{"compound": "O2S", "space_group": "P21", "system": "under 1.5 GPa", "method": "HSE06+D3", "volume per atom [Å³ per atom]": 16.7, "measured": "O2S (Aea2) at ambient pressure: volume 18.45 Å³/atom (143 K, diffraction)"}
{"compound": "Ag3Au2In", "space_group": "P-6m2", "method": "GGA-PBEsol", "volume per atom [Å³ per atom]": 17.7}
{"compound": "Ga4InSb5", "space_group": "Imm2", "method": "GAM", "volume per atom [Å³ per atom]": 32.9}
{"compound": "NaTl3Br4", "space_group": "Cmmm", "system": "+3% uniaxial strain along [010]", "method": "r²SCAN", "volume per atom [Å³ per atom]": 35.5}
{"compound": "LiCu2Si", "space_group": "Fm-3m", "system": "at 15 GPa", "method": "GGA-PBEsol", "volume per atom [Å³ per atom]": 10.4, "measured": "LiCu2Si (Fm-3m) at ambient pressure: volume 12.04 Å³/atom (diffraction)"}
{"compound": "GeSi3Sn", "space_group": "R3m", "method": "HSE", "volume per atom [Å³ per atom]": 23.3}
{"compound": "As2Mg", "space_group": "P21/m", "method": "r²SCAN", "volume per atom [Å³ per atom]": 20.3}
{"compound": "AlO6ScW", "space_group": "P-31c", "method": "GGA-PBEsol", "volume per atom [Å³ per atom]": 10.4}
{"compound": "CoMgMnNi", "space_group": "F-43m", "method": "r2SCAN+rVV10", "volume per atom [Å³ per atom]": 12.5}
{"compound": "rock-salt PbSe", "system": "(110) plane strained biaxially by +1%", "method": "vdW-DF-cx", "volume per atom [Å³ per atom]": 29.8, "measured": "unstrained PbSe (Fm-3m): volume 28.71 Å³/atom (diffraction)"}
{"compound": "CuAu-I AlAs2Ga", "method": "r²SCAN", "volume per atom [Å³ per atom]": 22.8}
{"compound": "CdCu4MgO6", "space_group": "Pmm2", "method": "r²SCAN", "volume per atom [Å³ per atom]": 10.8}
{"compound": "IrAg5", "space_group": "Cmmm", "method": "vdW-DF-cx", "volume per atom [Å³ per atom]": 16.4}
{"compound": "BaPtSi3", "space_group": "I4mm", "method": "r²SCAN", "volume per atom [Å³ per atom]": 19.7}
{"compound": "K2LaTlI6", "space_group": "R3", "method": "PET-OMAD-S (machine-learned potential)", "volume per atom [Å³ per atom]": 47.2}
{"compound": "Al2As4Ca3", "space_group": "C2/c", "system": "(010) plane strained biaxially by -2.4%", "method": "HSE", "volume per atom [Å³ per atom]": 23.4}
{"compound": "AlMo2Ti", "space_group": "F-43m", "method": "LDA", "volume per atom [Å³ per atom]": 14.9}
{"compound": "CsIrSe2", "space_group": "P63/mmc", "method": "B3LYP", "volume per atom [Å³ per atom]": 26.9}
{"compound": "GaIn2N3", "space_group": "Pm", "method": "SOGGA11", "volume per atom [Å³ per atom]": 14.2}
{"compound": "chalcopyrite BCuSe2", "space_group": "I-42d", "system": "uniaxially strained by +1.5% along [110]", "method": "GGA-PBEsol", "volume per atom [Å³ per atom]": 16.7}
{"compound": "Ga2NbO8Ta", "space_group": "P2", "method": "SevenNet-0+D3(BJ) (machine-learned potential)", "volume per atom [Å³ per atom]": 10.8}
{"compound": "Ga3GdO6", "space_group": "R3", "method": "MACE-MPA-0 (machine-learned potential)", "volume per atom [Å³ per atom]": 11.1}
{"compound": "Cs2ZrCl6", "space_group": "P-3m1", "system": "+1.5% uniaxial strain along [1-100]", "method": "HSE", "volume per atom [Å³ per atom]": 33.2, "measured": "unstrained Cs2ZrCl6 (Fm-3m): volume 31.50 Å³/atom (diffraction)"}
{"compound": "zinc-blende BeTe", "system": "uniaxially strained by -1% along [001]", "method": "GGA-PBEsol", "volume per atom [Å³ per atom]": 22.0}
{"compound": "Mn3Ta2Ti", "space_group": "P4/mmm", "method": "r²SCAN", "volume per atom [Å³ per atom]": 13.8}
{"compound": "CoGeSi", "space_group": "F-43m", "method": "N12", "volume per atom [Å³ per atom]": 13.3}
{"compound": "Cd3MgSe4", "space_group": "I-42m", "method": "PET-OMAD-S (machine-learned potential)", "volume per atom [Å³ per atom]": 27.6}
{"compound": "PtPO2F6", "space_group": "Cmmm", "method": "HSE06+D3(BJ)", "volume per atom [Å³ per atom]": 13.4}
{"compound": "CsH2SI", "space_group": "Pmma", "method": "r2SCAN+SOC", "volume per atom [Å³ per atom]": 35.3}
{"compound": "α-CO", "system": "under 1.5 GPa", "method": "PET-OMat-S+D3(BJ) (machine-learned potential)", "volume per atom [Å³ per atom]": 17.1}
{"compound": "Ti5MoCo4", "space_group": "P4/mmm", "system": "-1.5% biaxial strain in the (110) plane", "method": "EAM (force field)", "volume per atom [Å³ per atom]": 14.5}
{"compound": "3R-NbSe2", "method": "LDA", "volume per atom [Å³ per atom]": 20.7, "measured": "volume 21.62 Å³/atom (diffraction)"}